Simulation summary

Pb2HfZrO6 (space group P4/mmm) | LDA (remark: doubtful) | maximum first-shell bond length around zirconium 2.063 Å
Sc2GaAlS6 (space group Cm) | GGA-PBEsol | CBM effective mass 0.40 m₀
NiAl7 (space group I4/mmm) | r²SCAN (remark: without LO-TO splitting) | highest Γ-point phonon frequency 378 1/cm
In3Al2P5 (space group Imm2) | GGA-PBE | hole effective mass mh* harmonically averaged over directions 0.245 m₀
In3GaSb4 (space group Amm2) | GGA-PBEsol | lowest Γ-point phonon frequency excluding acoustic modes (imaginary reported as negative) 29.85 1/cm
CsRbPb2Br6 (space group P4/mmm) | PBE+D3(BJ) | calculated band gap Eg 1.5 eV
NaGdO2 (space group I41/amd), (001) biaxial strain, ε = +2% | PET-OMat-S (machine-learned potential) (remark: without LO-TO splitting) | highest Γ-point phonon frequency 400 1/cm
Nb4TiCN4 (space group R3m) | PET-OMat-S (machine-learned potential) | c44 145.6 GPa | VRH Poisson's ratio 0.314 | longitudinal wave speed cL in a polycrystal 7.580 km s⁻¹ | transverse elastic wave velocity in the polycrystal 3.946 km s⁻¹ | elastic Debye temperature θD 593.3 K [observed: Nb4TiCN4 (alloy, Fm-3m): Poisson's ratio = 0.24 (sound velocity)]
CdZnGa4O8 (space group F-43m), uniaxially strained by +2% along [001] | GFN1-xTB (tight binding) | mean atomic volume 12 Å^3/atom
Sr2ZrTiO6 (space group P4/mmm) | HSE | calculated band gap Eg 3.8 eV
Ge3Si13 (space group Cm), (001) biaxial strain, ε = +0.8% | GFN1-xTB (tight binding) (remark: doubtful) | CBM effective mass 0.34 m₀
WReTe4 (space group P-6m2), at 3 GPa | rev-vdW-DF2 | average DOS within approximately ±0.2 eV of the Fermi level 0.623 states/eV per atom
tungsten monocarbide (space group P63mc), at the lattice parameters of WN | PET-MAD-S 1.6 (machine-learned potential) | c44 6.18 GPa | VRH Poisson's ratio 0.411 [observed: unstrained WC (hexagonal, P-6m2): Poisson's ratio = 0.22]
aluminium antimonide (space group I-4m2) | LDA | heat of formation 0.0 eV/atom [observed: AlSb (cubic, F-43m): formation enthalpy = -50.2 kJ/mol, or -0.26 eV/atom (298 K)]
ZrPtS2Se2, sheet, uniaxial strain of +4.5% parallel to the shortest primitive vector | WC (remark: doubtful) | EA 5.3 eV
Al5P2As2Sb (space group I-4m2), at the lattice parameters of Ga5P2As2Sb | GGA-PBEsol | calculated band gap Eg 0.8 eV